First-principles data

S₈Si₃Zr (space group P-3m1, trigonal) by SevenNet-0+D3(BJ) (machine-learned potential) -> volume 19.7 Å³/atom
NbSSe₅Ti₂ (space group P3m1, trigonal), (0001)-plane biaxial strain: +3%, cell clamped out of plane by rev-vdW-DF2 (remark: doubtful) -> density of states within about 0.2 eV of the Fermi level 0.479 states/eV per atom
CaNi2Ga (space group P63/mmc), on the lattice of LaNi2Ga by r²SCAN -> mean distance to the nearest neighbour 2.502 Å, mean distance from the Ca site to its 14 nearest neighbours 3.218 Å
Ca2RuBiO6 (space group C2/m) by MS-PBEl -> largest spin moment on one atom 2.005 μB
Cs2Rb2Mg4Sb3As (space group I4mm), on the lattice of Cs2K2Mg4Sb3As by MVS -> hole mass (harmonic mean over directions) 0.609 m_e
Ag₂Au₄Cd₃ (space group C2/m, monoclinic), (010) in-plane biaxial strain of -0.8% by HSE12s -> theoretical band gap 0.00 eV
AsAuO₆Sr₂ (space group C2/m, monoclinic), (010) in-plane biaxial strain of -1.5% by PBEsol -> hole mass (harmonic mean over directions) 2.734 m_e, energy relative to the unstrained cell 4.183 meV/atom, mean in-plane stress, positive in tension -3.180 GPa
Hg₂PbSe₄Zn (space group R3m, rhombohedral) by r²SCAN -> hole mass (harmonic mean over directions) 0.297 m_e
CN₄Ti₅ (space group R-3m, rhombohedral) by LDA -> formation energy -1.95 eV/atom
CrN2 (space group P-6m2) by ωB97X -> theoretical smallest direct gap 4.570 eV
CoTi (space group Pm-3m, cubic) by PBEsol (remark: not the ground state) -> lattice constant a 2.938 Å, density 6.991 g/cm³, mean distance to the nearest neighbour 2.545 Å [measured: a = 2.991 Å]
O₆Pb₂SrTi (space group P4mm, tetragonal) by r²SCAN (remark: doubtful) -> hole mass (harmonic mean over directions) 0.824 m_e
CMnY (space group P4₂/mmc, tetragonal) by PBEsol (remark: not the ground state) -> volume 15.5 Å³/atom
Al₃Co₂Ni₃ (space group Pm, monoclinic) by PBEsol -> density of states within about 0.2 eV of the Fermi level 0.857 states/eV per atom, spin polarisation near the Fermi level -30.55 %, largest spin moment on one atom 0.640 μB
I₆InPbSc (space group P312, trigonal) by PBEsol -> elastic constant C13 10.67 GPa, elastic constant C33 15.89 GPa, elastic constant C44 6.74 GPa, Poisson's ratio (Hill average) 0.358, longitudinal speed of sound in a polycrystal 2.074 km/s, transverse speed of sound in a polycrystal 0.976 km/s
B₂O₃-I, -1.5% strain applied along the [0001] axis by PBEsol -> volume 9.0 Å³/atom [measured: unstrained B2O3 (P3121): volume 9.05 Å³/atom (diffraction)]
AsCs₃O₂S₂ (space group Imm2, orthorhombic) by r²SCAN -> formation energy -1.44 eV/atom
Ag4CuIn3 (space group P3m1), +0.8% biaxial strain in the (11-20) plane by optB88-vdW -> density of states within about 0.2 eV of the Fermi level 0.286 states/eV per atom
Hg₃SSe₂TeZn (space group Amm2, orthorhombic) by Stillinger-Weber (force field) -> volume 27.0 Å³/atom
RbSe₄TaTl₂ (space group I-42m, tetragonal) by r²SCAN -> lowest optical phonon at the zone centre (negative if imaginary) 25.23 cm⁻¹
CrZn₁₂ (space group Im-3, cubic) by r²SCAN (remark: not the ground state) -> density of states within about 0.4 eV of the Fermi level 0.341 states/eV per atom, spin polarisation near the Fermi level 3.04 %, largest spin moment on one atom 3.393 μB
BaHf₂O₇Zr (space group C2, monoclinic), in the BaZrTi₂O₇ lattice by HSE06 (remark: doubtful) -> hole mass (harmonic mean over directions) 2.253 m_e
AgCNO (space group P-1, triclinic) by SevenNet-l3i5 (machine-learned potential) (remark: doubtful: it includes the strain energy of another functional's geometry) -> formation energy 0.33 eV/atom
zircon-type LuO₄V, +1% strain applied along the [110] axis by mBJ -> theoretical band gap 3.78 eV [measured: unstrained LuO4V (I41/amd): band gap 3.8 eV (single crystal)]